According to LAK, In2GaAlP4 (No. 160) (biaxially strained by +1.6% in the (0001) plane) has an effective mass of electrons of 0.18 mₑ.
According to r²SCAN, HfTi2N3 (No. 12) (biaxially strained by -1% in the (010) plane) has a maximum first-shell bond length around titanium of 2.243 Å and a perpendicular strain ε_⊥ along the (010) normal of 0.416 %.
At the optB88-vdW level, SnPtS4 (P2/m) shows an atomic volume of 21.0 A^3/atom.
At the mBEEF level, CuGa4MnSe8 (R3m) (+4.5% biaxial strain in the (0001) plane) shows an average DOS within approximately ±0.4 eV of the Fermi level of 0.179 states/eV per atom, a spin polarization near the Fermi level of 67.68 % and a largest local spin magnetic moment μ_spin of 3.995 μB.
At the r²SCAN level, In2SnC (No. 194) shows a B_0 of 76 GPa.
According to PBEsol, In6N4PAs (No. 156) (pressurized to 6 GPa) has an atomic volume of 17.7 A^3/atom.
According to PBEsol+D3(BJ), perfluoromethane phase II (pressurized to 3 GPa) has an atomic volume of 10.2 A^3/atom. In experiments on CF4 (C2/c) at ambient pressure, the volume is 13.28 Å³/atom (diffraction).
According to PBEsol+DMFT, Ta2Co (No. 140) has a max. long-lived d moment (PM state) of 0.080 μB, a largest instantaneous d-electron local moment of 1.435 μB and a quasiparticle mass renormalisation of 1.077.
According to PET-OMat-S (machine-learned potential), manganese monoboride (MnB) (No. 141) has an elastic stiffness c44 of 183.2 GPa, a Voigt-Reuss-Hill Poisson ratio ν_VRH of 0.229, an aggregate compressional wave velocity V_P of 8.342 km s⁻¹, a shear sound speed (polycrystalline) of 4.946 km s⁻¹ and a Debye characteristic temperature from elastic data of 804.9 K. In experiments on MnB (Pnma), the Debye temperature is 356 K (calorimetric, low-temperature specific heat).
At the HSE06 level, Ca3ZnO4 (Amm2) shows a calculated minimum direct band gap of 3.949 eV and an optical transition energy (median) of 10.08 eV.
According to HSE12, CuCo2Ni (No. 119) has a magnetization M of 1.21 μB per atom.
According to SevenNet-l3i5 (machine-learned potential), Cu2ZnZrSe3Te (No. 8) has a B_0 of 44 GPa.
At the HSE06+D3 level, C20H18 (C2) (+1.2% biaxial strain in the (001) plane) shows a calculated minimum direct band gap of 4.151 eV, an E(ε) − E(0) of -0.028 meV atom⁻¹ and an average in-plane stress (tensile positive) of 0.143 GPa.
According to Stillinger-Weber (force field), Cd7HgS7Se (No. 160) (under uniaxial strain of +1% in the [0001] direction) has an E(ε) − E(0) of 0.808 meV atom⁻¹ and a uniaxial stress (tension positive) of 1.033 GPa.
At the PBEsol level, SrCaCr2O8 (No. 119) shows a VRH shear modulus G of 24.35 GPa, a Young's modulus E in the Hill approximation of 65.40 GPa, an elastic stiffness c11 of 128.0 GPa, an elastic stiffness c12 of 19.01 GPa and an elastic stiffness c13 of 41.79 GPa.
At the r²SCAN level, W2Zr3C5 (No. 166) shows a lattice parameter along the a axis of 3.241 Å, a cell parameter along the c axis of 39.23 Å, a ρ_calc of 9.791 g/cm3 and a mean nearest-neighbor separation of 2.260 Å.
According to rVV10, carbon diselenide (CSe2) (No. 64) (pressurized to 4.5 GPa) has an atomic volume of 22.0 A^3/atom.
According to r²SCAN, CoFe2Si (No. 225) has an average DOS within approximately ±0.2 eV of the Fermi level of 0.688 states/eV per atom, an average Fermi velocity of 4.391 10⁵ m/s, a spin polarization near the Fermi level of -52.01 % and a largest local spin magnetic moment μ_spin of 2.357 μB.
According to PBEsol+U, Ni2SiO4 (Fd-3m) (+3% biaxial strain in the (001) plane) has a largest local spin magnetic moment μ_spin of 1.669 μB. In the lab, unstrained Ni2SiO4 (Pnma) shows an ordered moment of 2.03 μB (for Ni, 2 K, neutron powder diffraction).
According to HSE06, Ba2TlVO6 (No. 148) (same cell size and shape as Ba2TlNbO6) (remark: doubtful) has a B_0 of 102 GPa.
At the r²SCAN level, Pb2Sn2HgS5 (No. 8) (biaxially strained by +0.5% in the (001) plane) shows an effective mass of electrons of 0.32 mₑ.
At the HSE06+D3 level, CClN (No. 107) (pressurized to 1.5 GPa) shows an atomic volume of 20.8 A^3/atom. As measured, CClN (Pmmn) at ambient pressure has a volume of 21.63 Å³/atom (diffraction).
At the optB86b-vdW level, IrNiZn6 (No. 25) shows an average DOS within approximately ±0.2 eV of the Fermi level of 0.339 states/eV per atom.
According to PBEsol, Ag2SrSnSe4 (No. 121) has a formation energy from the elements of -0.65 eV atom⁻¹.